Simulation summary

PET-OMAD-S (machine-learned potential) predicts that rhombohedral ordered Ge0.25Si0.75 [R-3, rhombohedral] (ε_biax = +1% in the (0001) plane) has a volume per atom of 18.8 Å³/atom.

r2SCAN+SOC predicts that Mo2SiP [Pmn21] has a volume per atom of 14.6 Å³/atom.

PET-OMat-S (machine-learned potential) gives monoclinic B2TaW [C2, monoclinic] a volume per atom of 10.9 Å³/atom.

LDA predicts that tetragonal GaI4LiNa2 [I4/mmm, tetragonal] has a volume per atom of 29.6 Å³/atom.

GGA-PBEsol predicts that trigonal AsIn3P2 [P3m1, trigonal] has a volume per atom of 26.3 Å³/atom.

optPBE-vdW gives In6NP4As [P3m1] (at 0.5 GPa) a volume per atom of 25.3 Å³/atom.

GGA-PBEsol predicts that Ti3Zn2In [Cmmm] has a volume per atom of 16.0 Å³/atom.

GGA-PBEsol gives orthorhombic Au5Fe [Cmmm, orthorhombic] a volume per atom of 16.3 Å³/atom.

LDA predicts that orthorhombic Al2Co3InIr3Sc3 [Imm2, orthorhombic] has a volume per atom of 14.1 Å³/atom.

GGA-PBEsol predicts that Pb2SSe [I41/amd] has a volume per atom of 27.1 Å³/atom.

PET-OMAD-S (machine-learned potential) predicts that orthorhombic Ba2Cd3Ge4Mg [C222, orthorhombic] (ε_biax = -0.5% in the (001) plane) has a volume per atom of 24.0 Å³/atom.

HSE gives tetragonal CoFeMnNi [I-4m2, tetragonal] (remark: doubtful: it relaxed to a cell whose proportions differ from the given one's by over 8%) a volume per atom of 12.4 Å³/atom.

HSEsol predicts that rhombohedral Al5As2NP2 [R3m, rhombohedral] has a volume per atom of 19.0 Å³/atom.

LDA gives monoclinic bismuth dioxide [C2/c, monoclinic] a volume per atom of 13.9 Å³/atom. As measured, it has a volume of 13.98 Å³/atom (diffraction).

PET-OMat-S (machine-learned potential) predicts that monoclinic AuV2 [C2/m, monoclinic] (-2.4% strain applied along the [001] axis) has a volume per atom of 14.8 Å³/atom.

HISS gives NiAs-type niobium monosulfide [P63/mmc, hexagonal] (+2% strain applied along the [1-100] axis) a volume per atom of 15.3 Å³/atom. In the lab, unstrained NbS (P63/mmc) shows a volume of 15.42 Å³/atom (diffraction).

r²SCAN predicts that tetragonal Na2O4SiSr [I-42m, tetragonal] has a volume per atom of 13.1 Å³/atom.

SevenNet-0 (machine-learned potential) gives wurtzite cadmium oxide (initially wurtzite) a volume per atom of 17.0 Å³/atom. Measurements on CdO (Fm-3m) find a volume of 12.95 Å³/atom (diffraction).

GGA-PBEsol gives cubic ordered In0.25Al0.75Sb [P-43m, cubic] (under 1 GPa) a volume per atom of 30.0 Å³/atom.

r²SCAN gives trigonal CIn2OV4 [P-3m1, trigonal] a volume per atom of 13.6 Å³/atom.

vdW-DF2 gives tetragonal MoPt4 [I4/m, tetragonal] a volume per atom of 17.0 Å³/atom.

r2SCAN0 predicts that cubic Ba2O6SnZr [Fm-3m, cubic] has a volume per atom of 14.2 Å³/atom.

r2SCAN+D3(BJ)-ATM gives orthorhombic AgSSeY [Cmm2, orthorhombic] (+0.75% strain applied along the [010] axis) a volume per atom of 22.9 Å³/atom.

MS2 predicts that cubic AgMg2Y [F-43m, cubic] has a volume per atom of 22.0 Å³/atom.